As measured, S1 Se1 Zr1 (P-3m1) has a band gap of 1.46 eV (single crystal, n-type, approximate).
Q: What does HSE06 give for S1 Se1 Zr1 (P3m1, No. 156)?
A: The calculated band gap is 1.4 eV.

When Sr3BiN (Pm-3m) is measured, the optical gap is 0.89 eV (at an unstated temperature, by diffuse reflectance, on a powder).
Q: What does r²SCAN+rVV10 give for Sr3BiN (Pm-3m)?
A: The calculated band gap is 0.5 eV.

Experiment gives Al2Se3 (Cc) a band gap of 3.1 eV (α, monoclinic).
Q: What does DD-RSH-CAM with spin-orbit coupling give for dialuminum triselenide (Cc, No. 9)?
A: The calculated band gap is 3.5 eV.

Task: estimate the HSE06 result for I6 Mg1 Tl4 (Im$\bar{3}$m, No. 229).
Answer: calculated band gap 3.0 eV

Measurements on In1 Ni3 (P63/mmc) find a band gap of 0 eV (a metal, no gap).
Q: What does r2SCAN give for In1 Ni3 (Pm$\bar{3}$m, No. 221)?
A: The calculated band gap is 0.0 eV.

Q: What does r2SCAN give for Ge5 Se6 (C2/m, No. 12)?
A: The calculated band gap is 0.0 eV.

Task: estimate the HSE06 result for Ga4 Mn1 S8 Zn1 (P$\bar{4}$, No. 81).
Answer: calculated band gap 3.5 eV

Task: estimate the r2SCAN result for Ag2 Ge1 S3 Se1 Zn1 (Cm, No. 8).
Answer: calculated band gap 0.8 eV

Q: What does HSE06 give for AgFeCl5 (C2/c)?
A: The calculated band gap is 1.0 eV.

When BiTeI (P3m1) is measured, the optical gap is 0.39 eV (295 K, absorption).
Task: estimate the G0W0 with spin-orbit coupling result for BiTeI (P3m1).
Answer: calculated band gap 0.7 eV

As measured, Co (P63/mmc) has a band gap of 0 eV (a metal, no gap).
Q: What does OFR2 give for Co (Im-3m)?
A: The calculated band gap is 0.0 eV.

Q: What does HSE06 give for scheelite-type bismuth orthoarsenate?
A: The calculated band gap is 4.4 eV.

Q: What does r2SCAN give for Ba4 Nb2 O9 (P6$_{3}$/m, No. 176)?
A: The calculated band gap is 4.1 eV.

Task: estimate the DD-r²SCANH with spin-orbit coupling result for La2 O9 Si3 (P6$_{3}$/m, No. 176).
Answer: calculated band gap 7.9 eV

Q: What does HSE06 give for Sr2GeO4 (Fd-3m)?
A: The calculated band gap is 3.1 eV.

Task: estimate the HSE06 result for Sr2TeF2 (I4/mmm).
Answer: calculated band gap 3.1 eV

Q: What does HSE06 give for aphthitalite (tripotassium sodium disulfate)?
A: The calculated band gap is 7.6 eV.

Q: What does r²SCAN+rVV10 give for Sb2Br9 (P-3m1)?
A: The calculated band gap is 0.0 eV.

Q: What does r2SCAN give for As1 Ba1 F1 Zn1 (P4/nmm, No. 129)?
A: The calculated band gap is 0.6 eV.

Task: estimate the HSE06 result for B2 C6 Ca1 (Cmmm, No. 65).
Answer: calculated band gap 0.0 eV

Task: estimate the HSE06 result for Cl1 Mo1 O4 Tb1 (C2/m, No. 12) (remark: 4f levels left out).
Answer: calculated band gap 3.8 eV

Measurements on ZrO2 (P21/c) find a band gap of 5.5 eV.
Q: What does r²SCANh give for monoclinic zirconium(IV) oxide?
A: The calculated band gap is 5.0 eV.

Q: What does r2SCAN give for Ir4 Mg3 Zr1 (P4/mmm, No. 123)?
A: The calculated band gap is 0.0 eV.

Q: What does HSE06 give for dipotassium hexafluorotitanate (P$\bar{3}$m1, No. 164)?
A: The calculated band gap is 7.3 eV.

Q: What does r2SCAN give for Ba4 O13 Tm6 (Iba2, No. 45) (remark: 4f levels left out)?
A: The calculated band gap is 3.1 eV.

Q: What does r²SCAN+U give for Ba1 F4 Fe1 (Cmc2$_{1}$, No. 36)?
A: The calculated band gap is 3.4 eV.

Q: What does r2SCAN give for Mn12 Ru17 (I$\bar{4}$3m, No. 217)?
A: The calculated band gap is 0.0 eV.

Task: estimate the DD-r²SCANH with spin-orbit coupling result for Al1 As1 Cd1 Se1 (R3m, No. 160).
Answer: calculated band gap 2.2 eV

Task: estimate the HSE06 result for Mg2AsN3 (Cmc21).
Answer: calculated band gap 4.1 eV

Task: estimate the an optimally tuned hybrid with spin-orbit coupling result for ordered Sc$_{0.25}$Ga$_{0.75}$N (Cm, No. 8).
Answer: calculated band gap 3.6 eV

Q: What does an optimally tuned hybrid with spin-orbit coupling give for Be2 Ge1 P4 Si1 (I$\bar{4}$, No. 82)?
A: The calculated band gap is 1.6 eV.

Task: estimate the HSE06 result for In1 Sb1 Te3 (R3m, No. 160).
Answer: calculated band gap 0.7 eV